Q: What does HSEsol give for tetragonal Pd₅NiSi₃ (space group I4̄m2) (uniaxial ε_[100] = -1.5%, ε⊥ = 0)?
A: The theoretical bandgap energy is 0.00 eV.

Q: What does vdW-DF3-opt1 give for Pd5Ge (space group Cmme)?
A: The D(E) averaged from about 0.4 eV below to about 0.4 eV above EF is 0.813 states/eV per atom.

Q: What does GGA-PBEsol give for monoclinic Pd₃ZrGe₂Si₂ (space group Pm) (remark: without LO-TO splitting)?
A: The highest phonon wavenumber at q = 0 (without LO–TO splitting) is 333 cm⁻¹.

Task: estimate the N12-SX result for triclinic C₁₂H₁₂Br₂Cl₂CuN₂ (space group P1̄) (biaxially strained by +1.5% in the (001) plane).
Answer: maximum site-projected spin moment 0.598 Bohr magnetons

Task: estimate the rev-vdW-DF2 result for monoclinic Pt₂TaS₃Se₃ (space group Cm) (+3.6% (100) biaxial strain, out-of-plane dimension fixed).
Answer: theoretical bandgap energy 0.00 eV

Q: What does PET-MAD-S 1.6 (machine-learned potential) give for trigonal WLiRbO₄ (space group P31c)?
A: The wavenumber of the lowest-lying optical phonon at the Brillouin zone centre (negative if imaginary) is -32.84 cm⁻¹.

Task: estimate the GGA-PBEsol result for orthorhombic Cu₂RhTa (space group Pmmn).
Answer: atomic volume 13.5 Å³ per atom

Q: What does r²SCAN give for Mo2V2FeCoGa2 (space group P-4m2) (remark: doubtful: it includes the strain energy of another functional's geometry)?
A: The formation energy from the elements is 0.00 eV atom⁻¹.

Task: estimate the HSE result for tetragonal Pd₈Pt₄TiZr₃ (space group I4/mmm).
Answer: D(E) averaged from about 0.4 eV below to about 0.4 eV above EF 0.337 states/eV per atom

Q: What does GGA-PBEsol give for CsUTiTe5 (space group Pmma)?
A: The theoretical bandgap energy is 0.00 eV.

Task: estimate the HSE06+D3(BJ) result for NbS3-I (space group P-1).
Answer: theoretical bandgap energy 1.12 eV
Measurements on NbS3 (P-1) find a band gap of 1.0 eV (photoconduction edge).

Task: estimate the MACE-MPA-0 (machine-learned potential) result for tetragonal InCuSb (space group I4mm).
Answer: wavenumber of the lowest-lying optical phonon at the Brillouin zone centre (negative if imaginary) 24.63 cm⁻¹

Q: What does MVS give for CuAl2O4 (space group Fd-3m) (+0.5% uniaxial strain along [001])?
A: The net spin moment is 0.14 μ_B/atom.

Q: What does GGA-PBEsol give for YB6 (space group Pm-3m) (+2% uniaxial strain along [111])?
A: The D(E) averaged from about 0.2 eV below to about 0.2 eV above EF is 0.120 states/eV per atom, the strain energy per atom is 1.043 meV/atom and the σ_uniaxial (tensile > 0) is 1.667 GPa.

Task: estimate the LDA result for Mg2RuH6 (space group Fm-3m) (at 12 GPa).
Answer: directionally averaged hole effective mass (harmonic mean) 0.795 m0

Q: What does GGA-PBEsol give for cubic CuLaO₃ (space group Pm3̄m)?
A: The D(E) averaged from about 0.2 eV below to about 0.2 eV above EF is 0.225 states/eV per atom.